Computed values

compound  space group  system  functional  remark  result  experimental value
Zn4Si2O7(OH)2·H2O  Imm2  -  HSE06+D3  -  lattice parameter along the a axis 8.392 angstrom; b-axis length 10.701 angstrom; c lattice constant 5.072 angstrom  a = 8.388, b = 10.718, c = 5.131 Å (diffraction, on the paper's own axes)
α-silver gallate  R-3m  -  SCAN  -  bulk elastic modulus 161 GPa  bulk modulus = 172 GPa (delafossite, powder, high-pressure X-ray diffraction)
spinel cadmium selenochromite  Fd-3m  -  HSEsol  -  isotropic shear modulus 30.3 GPa; aggregate Young's modulus 80.6 GPa; Poisson's ratio of a randomly oriented polycrystal 0.330; C11 106 GPa; C12 65.5 GPa; C13 65.5 GPa  -
L12 ZrRh3  -  -  r²SCAN+D3  -  C33 358 GPa; C44 159 GPa; C66 159 GPa  -
gamma-Si3N4  Fd-3m  -  revPBE+D3  -  longitudinal sound velocity 12.7 km/s; vT 8.02 km/s; θD 1290 K  longitudinal speed of sound = 12.55 km/s (cubic spinel (gamma), ceramic, Brillouin scattering), transverse speed of sound = 7.84 km/s (cubic spinel (gamma), ceramic, Brillouin scattering); Si3N4 (phase not stated): Debye temperature = 1248 K
monoclinic NaCrSi2O6  C2/c  -  r²SCAN+D4  -  magnetic moment 0.30 μ_B/atom  -
olivine-type Mg2GeSe4  -  -  GGA-PBE  -  lattice parameter along the a axis 13.623 angstrom; b-axis length 7.941 angstrom; c lattice constant 6.386 angstrom  -
triclinic K2Mn(SO4)2·2H2O  P-1  -  vdW-DF2  -  volume per atom 12.5 Å^3/atom  volume = 11.94 Å³/atom (diffraction)
barium gadolinium niobate double perovskite  I4/m  -  HSE06+D3  -  magnetic moment 0.70 μ_B/atom  -
Ruddlesden–Popper Sr3Ti2O7  I4/mmm  based on the r2SCAN crystal structure  HISS  -  theoretical smallest valence-to-conduction band separation at the same k-point 4.47 eV  -
monoclinic gallium bromide  P21/c  -  HSE06+D3  -  theoretical smallest valence-to-conduction band separation at the same k-point 4.48 eV  -
cubic dysprosium sesquioxide  -  -  BLYP  4f levels left out  theoretical Eg 3.95 eV  band gap = 5.0 eV
hexagonal close-packed titanium  -  -  BLYP  -  longitudinal sound velocity 6.02 km/s; vT 3.08 km/s; θD 393 K  longitudinal speed of sound = 6100 m/s (typical value), transverse speed of sound = 3.165 km/s (polycrystal, 298 K, ultrasonic), Debye temperature = 420 K (low-temperature value)
triclinic dipotassium tetraborate  P-1  -  BEEF-vdW  -  lattice parameter along the a axis 6.582 angstrom; b-axis length 9.785 angstrom; c lattice constant 10.560 angstrom; lattice angle α 89.15 deg; ∠(a, c) 77.28 deg; γ 78.93 deg  -
orthorhombic BaHo2ZnO5  Pnma  -  HSE  -  volume per atom 13.6 Å^3/atom  volume = 13.87 Å³/atom (diffraction)
cubic palladium monohydride  Fm-3m  -  revPBE  -  volume per atom 9.0 Å^3/atom  volume = 8.52 Å³/atom (diffraction)
Na3VB6O13  P212121  -  GGA-PBEsol  -  lattice parameter along the a axis 7.685 angstrom; b-axis length 10.226 angstrom; c lattice constant 12.585 angstrom  a = 7.736, b = 10.188, c = 12.57 Å (273 K, diffraction, on the paper's own axes)
chromium germanium carbide MAX phase  -  -  r²SCAN  -  volume per atom 11.9 Å^3/atom  -
NiWO4  P2/c  -  HSE06+D3  D3 may have made this false; the highest of several in any direction  LO(Γ) frequency 934 cm-1  -
tetragonal diiron arsenide  P4/nmm  -  r²SCAN  -  cohesive energy 4.10 eV/atom  -
α-trizinc diphosphide  P42/nmc  -  GGA-PBEsol  -  lattice parameter along the a axis 7.987 angstrom; c lattice constant 11.218 angstrom  a = 8.097, c = 11.45 Å (tetragonal)
C15 ZrCr2  Fd-3m  -  PBE+D3  -  C33 263 GPa; C44 60.7 GPa; C66 60.7 GPa  -
galena (lead monosulfide)  -  -  r²SCAN+D4  -  theoretical smallest valence-to-conduction band separation at the same k-point 0.65 eV  smallest direct gap = 0.41 eV (rocksalt, 300 K)
Ru2MnGe  Fm-3m  -  B3LYP  -  spin moment per Mn atom 3.71 μ_B  ordered moment = 3.8 μB (for Mn, neutron diffraction)